Computed values

rhombohedral Al2CO (aluminum monoxycarbide) (space group No. 166) by r2SCAN+rVV10 => electron effective mass 0.30 mₑ
GeSi7C8 (space group P-4m2) by GFN1-xTB (tight binding) => hole effective mass (harmonic mean over directions) 0.735 mₑ
MgPbZnSnTe4 (space group P2/m) by optB88-vdW => calculated energy gap 0.0 eV
hexagonal ordered Mo0.75W0.25N (space group No. 187) by HSE06 => volume per atom 10 A^3/atom
tetragonal SrSnP (space group No. 129) by rVV10 => volume per atom 29 A^3/atom
tetragonal MoIrPt8 (space group No. 83) by LDA (remark: doubtful: it includes the strain energy of another functional's geometry) => ΔHf -0.1 eV atom⁻¹
tetragonal RuNi (space group No. 129) by SevenNet-0 (machine-learned potential) => volume per atom 12 A^3/atom
A15 Mo3Ge (space group No. 223) by PBEsol => volume per atom 15 A^3/atom
SrPd2Al3 (space group P6/mmm) by LAK => ΔHf -0.6 eV atom⁻¹
wurtzite zinc(II) sulfide (space group No. 186), [0001], [1-100] shear strain component = +1.5% by PBEsol (remark: without LO-TO splitting) => maximum zone-center phonon frequency (no LO-TO splitting) 337 cm⁻¹; vs observed: unstrained ZnS (F-43m): highest zone-centre phonon = 278 cm⁻¹ (at 16 K, by Raman scattering)
Pd2B (space group P63/mmc) by AM05 => electronic density of states near the Fermi level (within about 0.2 eV) 0.537 states/eV per atom
1T-PdSe2 (space group P-3m1) by LDA => lowest zone-center optical phonon frequency (negative if imaginary) 117.0 cm⁻¹
tetragonal ordered GaAs0.5P0.25Sb0.25 (space group No. 82) by BEEF-vdW => maximum phonon frequency at Γ (simulation cell) 316.8 cm⁻¹, energy of mixing ΔE_mix (reference states: Ga4P3Sb and Ga4As3Sb, both in space group I-42m) 5.390 meV atom⁻¹
orthorhombic PtO2F (space group No. 20) by r2SCAN => ΔHf -0.4 eV atom⁻¹
orthorhombic VMnIrNi (space group No. 47) by optB86b-vdW (remark: doubtful) => electronic density of states near the Fermi level (within about 0.2 eV) 0.948 states/eV per atom, avg. Fermi velocity vF 2.936 10⁵ m/s, spin polarization near EF -0.29 %, highest spin magnetic moment among all atomic sites 2.403 μB
rhombohedral ordered GaAs0.25Sb0.75 (space group No. 160) by r2SCAN => lowest zone-center optical phonon frequency (negative if imaginary) 40.40 cm⁻¹